First-principles data

Compound & Space group & System & Functional & Remark & Result & expt. \\
\hline
SrCa2Te3 & P-3m1 & P substituting for Te (next to 6 Ca), 8.33% P & DFT (r2SCAN) & - & total spin magnetic moment of the cell 1 μ_B & - \\
MgSc3S & #221 & - & DFT (PBEsol) & - & compression modulus 73 GPa & - \\
HfMnPd14 & P4/mmm & neutral Mn-on-Pd antisite (site 2 of 5), 32-atom cell, from the pure elements & DFT (r2SCAN) & doubtful: it includes the strain energy of another functional's geometry & energy of formation -1.21 eV & - \\
eulytite (bismuth orthosilicate) & - & Ga-on-Bi substitution (Ga_{Bi}), 1 out of 8 & DFT (r2SCAN) & - & lattice constant a 10.26 Å; ⟨d⟩ from the doped site to its 3 NNs 1.818 Å; lattice volume change on a per-atom basis -1.445 % & - \\
Ta5Mo2 & - & (0001)-oriented film, slab thickness ca. 13 Å, Miller indices {111} referred to the underlying cubic lattice & MS0 & - & work function φ 3.62 eV & - \\
Ga2GeTe & #122 & - & vdW-DF-C09 & - & V/N 27.1 A^3/atom & - \\
CoPtCu (100) & #107 & film 5.3 angstroms in thickness & DFT (PBEsol) & - & work function φ 5.00 eV & - \\
LaAuIn5 & #123 & - & DFT (r2SCAN) & - & lattice constant a 4.848 Å; unit cell dimension c 7.631 Å & - \\
GaTaO4 & C2/m & (110) surface, 10.8 Å film & DFT (r2SCAN) & - & surface formation energy 0.89 J/m2 & - \\
manganese diboride & #191 & neutral antisite Mn on the B sublattice (Mn_{B}), 24-atom host supercell, Mn-rich regime & DFT (PBEsol) & - & energy of formation 2.80 eV & - \\
orthorhombic LaInO3 & Pnma & Re substituting for In, 12.5% Re & DD-RSH-CAM & - & calculated max. energy gap near EF 2.148 eV; calculated gap between the highest occupied and lowest unoccupied levels 2.002 eV; total spin magnetic moment of the cell 2 μ_B; largest single-site spin moment (m_max) 1.277 μ_B & - \\
IrSF & #156 & - & MS2 & - & harmonic average of the effective mass of holes over crystal directions 1.079 m_0 & - \\
Ti3Ni4Ge4 & Immm & - & DFT (r2SCAN) & - & DOS near EF (about ±0.4 eV) 0.551 states/eV per atom & - \\
CsHg2GaTe4 (001) & #23 & film 9.4 angstroms in thickness & DFT (PBEsol) & - & surface formation energy 0.12 J/m2 & - \\
orthorhombic magnesium germanium nitride & #33 & Mn-on-Ge substitution (Mn_{Ge}), 1 out of 8 & rSCAN & - & calculated max. energy gap near EF 0.879 eV; calculated gap between the highest occupied and lowest unoccupied levels 0.648 eV & MgGeN2 (Pna21): band gap 4.28 eV (film, optical transmittance) \\
PdAuBi6 (11-20) & #148 & film 10.5 angstroms in thickness & HISS & - & calculated bandgap 0.00 eV & - \\
SrAuAg2 & R3m & (11-20) surface, 9.3 Å film & HSE12s & - & DOS near EF (about ±0.2 eV) 0.333 states/eV per atom & - \\
LaGaOSe2 & #29 & neutral O vacancy defect (Vac_{O}), 40-atom host supercell, chemical potentials taken from the elemental phases & MS1 & doubtful: it includes the strain energy of another functional's geometry & energy of formation 5.79 eV & - \\
La4Ir3Cu & #25 & neutral Ir vacancy defect (Vac_{Ir}) (site 2 of 3), 32-atom host supercell, chemical potentials taken from the elemental phases & DFT (PBEsol) & - & energy of formation 0.88 eV & - \\
YScRuAg & P4mm & neutral Y interstitial, 32-atom cell & DFT (r2SCAN) & - & DOS near EF (about ±0.4 eV) 0.540 states/eV per atom & - \\
AsP5 & #8 & - & r²SCAN+D3(BJ) & - & E_f 0.03 eV atom⁻¹ & - \\
La4PdNi & P4/mcc & (101) surface, 7.1 Å film & WC & doubtful: it includes the strain energy of another functional's geometry & surface formation energy 1.05 J/m2 & - \\
SnGe4C & I-4m2 & (100) surface, 3.8 Å film, hydrogen-capped & DFT (PBEsol) & doubtful: the gap is so narrow that the bands may be crossed or inverted & calculated minimum direct band gap 0.054 eV & - \\
thortveitite-type scandium pyrogermanate & - & Se-on-Ge substitution (Se_{Ge}), 1 out of 8 & r²SCAN+D3(BJ)-ATM & - & energy of substitution 4.92 eV & - \\
ordered Mg0.8Zn0.2Se & #160 & - & PET-OMat-S (machine-learned potential) & without LO-TO splitting & highest phonon wavenumber at q = 0 (without LO–TO splitting) 321 1/cm & - \\
BaSr2Zr2PbO9 & #156 & - & mBEEF & doubtful: the cell and its end members may not have kept one structure & mixing energy relative to Ba3Zr2PbO9 and Sr3Zr2PbO9 in the P-3m1 structure 0.496 meV atom⁻¹ & - \\
Y4AgAl3 (110) & #123 & film 10.0 angstroms in thickness & DFT (PBEsol) & - & work function φ 3.40 eV & - \\
BiGaSnTe & #160 & 2D sheet, 2-layer stack & HSE06+D3(BJ) & - & calculated minimum direct band gap 0.304 eV & - \\
CoNi3Cu2 (100) & #31 & film 6.2 angstroms in thickness & hybrid DFT (HSE06) & - & calculated bandgap 0.00 eV & - \\
MgSc2O (11-20) & #160 & film 6.4 angstroms in thickness & DFT (LDA) & doubtful: it includes the strain energy of another functional's geometry & surface formation energy 1.30 J/m2 & - \\
YGe & Pnma & (100) surface, 11.8 Å film & HSEsol & - & work function φ 2.35 eV & - \\
NbCo4Al5 (110) & #123 & film 4.0 angstroms in thickness & MS1 & - & work function φ 4.52 eV & - \\